At the DFT code (LDA) level, AlInAs2/GaInAsSb (cation first, ε = +0.25% in GaInAsSb) (remark: positive if it keeps its carrier in the second material) shows a valence-band lineup of 0.361 eV and a conduction band edge discontinuity at the interface of 0.426 eV.
At the VASP (PBEsol with hybrid band edges) level, niobium-doped WSe2 with a dopant concentration of 10^17.1 cm⁻³, annealed at 425 °C after growth at 1100 °C, an anion share of 0.3 and a hydrogen partial pressure of 10^−3.5 bar shows a log₁₀ of the valence-band hole concentration in cm⁻³ of 16.77, an acceptor ionization energy of 0.139 eV, a log₁₀ solid solubility (cm⁻³) of 20.86 and a supersaturation (μ − μ_sat) of -1.66 eV.
According to our DFT code (LDA, rigid bands), H|Ge1Si2|H at +1% strain with 6×10¹² electrons per cm² has an electric-field-induced change in Eg of 70 meV and a capacitance equivalent thickness of 1.77 nm.
At the r²SCAN+D4 level, AlSb (space group F-43m) shows a mass per unit volume of 4.23 g/cm³ and a formation energy with respect to competing phases of -242 meV/atom. Measurements on it find a density of 4.26 g/cm³ (cubic, 298 K).
According to the study of a defect (r²SCAN+rVV10, against HSE06's band edges), H in an interstitial position in K2Au2ZrTe4 (space group C222, no. 21) has an E_form (mid-gap Fermi level, growth conditions favoring the defect) of 1.67 eV and a ΔE_form(H_i, q = +1) at the VBM of 1.34 eV.
According to DFT (PBE), a PdCu4(001) slab (space group P42/m, no. 84) has a surface energy σ of 1.49 J m-2.
According to our DFT code (LDA), AlGaAs2/GaAs (cation first, ε = −0.5% in GaAs) (remark: positive if it keeps its carrier in the second material) has a valence-band lineup of 0.266 eV and a conduction band edge discontinuity at the interface of 0.377 eV.
According to r2SCAN meta-GGA, CaMgSi (space group P4/nmm, no. 129) has a mass per unit volume of 2.20 g/cm³, a formation energy with respect to competing phases of 24 meV/atom and an E_coh of 3.31 eV/atom.
According to r2SCAN meta-GGA, a CrB-type NiB(111) slab has an E_ads(H) with this run's functional of -0.36 eV.
At the the study of a defect (r²SCAN+rVV10, against HSE06's band edges) level, interstitial H in Ca2BiI (space group P63/mmc) shows an E_form (mid-gap Fermi level, growth conditions favoring the defect) of 0.80 eV and a ΔE_form(H_i, q = +1) at the VBM of 1.00 eV.
According to r²SCAN+rVV10, Ta2Se (space group P4/nmm, no. 129) has a mass per unit volume of 12.94 g/cm³, a formation energy with respect to competing phases of -15 meV/atom, an E_coh of 7.00 eV/atom and a N(EF) of 0.62 per eV per atom.
At the DFT (PBE) level, L21 LaAu2In shows a theoretical band gap of 0.00 eV.
At the VASP (RPBE) level, Cu/Ru(0001) at −1.5% strain, 230 °C, 3 Pa (remark: counted from water less hydrogen) shows a ΔE_O of 0.83 eV.
According to r2SCAN meta-GGA, Ti3SnN2 (space group P63/mmc, no. 194) has a mass per unit volume of 6.37 g/cm³, a formation energy with respect to competing phases of 34 meV/atom, an E_coh of 5.88 eV/atom and a N(EF) of 0.60 per eV per atom.
According to r2SCAN meta-GGA, Si: the Si(001) surface with 1 Al, 2 O and 1 H added, structure 2f836e has a net change in energy since the start of -1.42 eV.
According to our DFT code (r²SCAN), GaAs, doped with 10^19.5 cm⁻³ Zn, grown at 550 °C with anion share 0.3 has a log₁₀ of the valence-band hole concentration in cm⁻³ of 19.50, an acceptor ionization energy of 0.0222 eV and a supersaturation (μ − μ_sat) of -0.181 eV.
According to vdW-DF-cx, HfS2 (space group P63mc) has a sliding barrier ΔE_slide of 1.06 meV/Å² and an energy barrier for interlayer sliding at the more resistant gap if two exist of 1.06 meV/Å².
According to HSE06 hybrid DFT, NaLiMgS2 (space group P3m1, no. 156) has a theoretical smallest valence-to-conduction band separation at the same k-point of 3.95 eV, a mass per unit volume of 2.01 g/cm³ and a formation energy with respect to competing phases of -17 meV/atom.
At the r²SCAN+rVV10 level, Y2TeS2 (space group C2/c) shows a ΔHf of -2.12 eV/atom.
At the DFT (PBE) level, D022 NbPd3 (space group I4/mmm) shows a mass per unit volume of 10.97 g/cm³, a formation energy with respect to competing phases of -111 meV/atom, an E_coh of 4.97 eV/atom and a N(EF) of 0.50 per eV per atom.
At the r²SCAN+U ΔSCF, scaled to measurement level, matlockite-type BaBrF (space group P4/nmm, no. 129) shows an estimated energy of the first 4f–5d absorption band of Eu²⁺ of 3.48 eV.
At the r2SCAN meta-GGA level, cubic perovskite BaFeO3 shows a net magnetic moment μ of 0.80 μ_B/atom. As measured, BaFeO3 (Pm-3m) has a saturation moment per atom of 0.7 μB (cubic perovskite, powder, in a saturating field, magnetisation).
According to r²SCAN+rVV10, LaNi2Si2 (space group I4/mmm, no. 139) has a mass per unit volume of 6.43 g/cm³, a formation energy with respect to competing phases of -14 meV/atom, an E_coh of 5.52 eV/atom and a N(EF) of 0.71 per eV per atom.
At the r2SCAN meta-GGA level, DyMgNi4 (space group F-43m, no. 216) (remark: 4f moments left out) shows a net magnetic moment μ of 0.10 μ_B/atom.